First-principles data

Fe5B2Si (I4/mcm), +1.5% uniaxial strain along [001] by AM05 → average DOS within approximately ±0.4 eV of the Fermi level 0.886 states/eV per atom, electron spin polarization in an energy window around EF -42.16 %, max. atomic spin moment ms 2.068 μB
rhombohedral GeSi2Sn (R3m), +1.5% shear, axes [11-20] and [0001] by DFT-PBE → average DOS within approximately ±0.2 eV of the Fermi level 0.063 states/eV per atom, strain-induced change in total energy 0.657 meV atom⁻¹, shear stress component 0.560 GPa
tetragonal Fe2Ni3Pt3 (P4mm), -1% (001) biaxial strain by DFT-PBEsol → V/N 12.5 A^3/atom
orthorhombic MnPtSr (Imma) by SevenNet-0 (machine-learned potential) (remark: not the ground state) → formation energy per atom -0.21 eV atom⁻¹
orthorhombic Nb2TaTi (Pmmm) by DFT (LDA) → formation energy per atom 0.03 eV atom⁻¹
cubic CoGe6Ru6Tb4 (Im-3m) by DFT-PBE → a 8.366 Å
tetragonal O2Ti (P42/nmc) by PBE0 → calculated lowest direct band-gap energy E_dir 4.749 eV; vs experiment: O2Ti (anatase, I41/amd): smallest direct gap = 3.98 eV (experiment quoted from earlier work)
K4SnS4 (P-43m) by PET-MAD-S 1.6 (machine-learned potential) → V/N 30.4 A^3/atom
trigonal AsGa3InN3 (P3m1) by PET-OMat-S (machine-learned potential) → B0 107 GPa
InGa2Al3N6 (Cm) by HSE06@PBE → calculated electronic band gap 3.06 eV
GeSi2N4 (Pm), +0.8% biaxial strain in the (001) plane by DFT-PBE → V/N 11.4 A^3/atom
tetragonal C3Hf4N4Zr3 (I4mm), +2% strain applied along the [100] axis by PET-MAD-S 1.6 (machine-learned potential) → strain-induced change in total energy 4.856 meV atom⁻¹, σ (uniaxial, tension positive) 6.426 GPa
CaHgPbSe3 (P-6) by DFT-HSE06 → calculated electronic band gap 0.72 eV
rock salt CsF (Fm-3m), at 4 gigapascals by HSE06@PBE → calculated electronic band gap 7.48 eV; vs experiment: CsF (Fm-3m) at ambient pressure: band gap = 9.9 eV
trigonal CNRu2Ti4 (P-3m1), keeping the Ti4Mo2CN lattice by DFT-r2SCAN → average DOS within approximately ±0.2 eV of the Fermi level 0.569 states/eV per atom
orthorhombic KLiO6Ta2 (Pmm2) by DFT-PBE → electron effective mass 0.48 mₑ
TaNbO5 (P21/m), +1.6% biaxial strain in the (001) plane by DFT-PBE → V/N 14.5 A^3/atom
monoclinic Cd3Se2Te2Zn (Pm), (001) biaxial strain, ε∥ = -2.25%, ε⊥ = 0 by DFT-PBEsol → calculated electronic band gap 0.43 eV
trigonal GeSSe (P3m1) by PET-MAD-S 1.6+D3(BJ) (machine-learned potential) → C44 9.22 GPa
monoclinic AlAs5In6P2 (Cm) by TPSS (remark: doubtful: it includes the strain energy of another functional's geometry) → formation energy per atom -0.24 eV atom⁻¹
tetragonal CoNiSi4 (P4/mmm), -0.75% strain applied along the [100] axis by GFN1-xTB (tight binding) → strain-induced change in total energy 0.294 meV atom⁻¹, σ (uniaxial, tension positive) -0.831 GPa
monoclinic Cu2O2Pb (C2/c), -2.25% (010) biaxial strain by SCAN → electron effective mass 0.41 mₑ
cubic CoNb (Pm-3m) by DFT-PBEsol → volumetric mass density 8.965 g/cm3, average distance from each atom to its closest neighbor 2.634 Å, a 3.041 Å, ⟨d⟩ from the Nb site to its 8 NNs 2.634 Å
CrTe2, free-standing 2D crystal by DFT-HSE06 (remark: doubtful: this k-mesh is coarse for a metal) → vacuum work function 5.94 eV
Cl6GeHg, free-standing 2D crystal by PBE+D3 → IP 7.55 eV
hexagonal GeN2Zn (P-6m2) by PBE+D3(BJ) → a 3.251 Å, cell length c 5.639 Å, volumetric mass density 5.341 g/cm3, average distance from each atom to its closest neighbor 1.877 Å, shortest Zn–neighbor distance in the first coordination shell 1.877 Å, largest Zn–ligand distance in the first coordination shell 1.877 Å
trigonal AsIn2Sb (P3m1) by SevenNet-l3i5 (machine-learned potential) → frequency of the lowest Γ-point optical mode (negative values denote imaginary frequencies) 38.20 cm-1
tetragonal BiCrMnO6 (P42nm) by PBE+U → formation energy per atom -1.73 eV atom⁻¹
sillimanite (Al2O5Si) (Pnma), +0.8% (100) biaxial strain by rigid-ion Morse (force field) → strain-induced change in total energy 1.273 meV atom⁻¹, half-trace of the in-plane stress tensor (compression negative) 2.524 GPa
elpasolite Cs2LiLaBr6 (Fm-3m) by BLYP → V/N 40.0 A^3/atom
trigonal AuBiSe2 (P3m1) by WC → average DOS within approximately ±0.2 eV of the Fermi level 0.261 states/eV per atom, mean Fermi speed 4.528 10⁵ m/s
YNbO4 (P21/c), -1.2% uniaxial strain along [001] by PET-OMAD-S (machine-learned potential) → V/N 12.9 A^3/atom; vs experiment: unstrained YNbO4 (C2/c): volume = 12.22 Å³/atom (diffraction)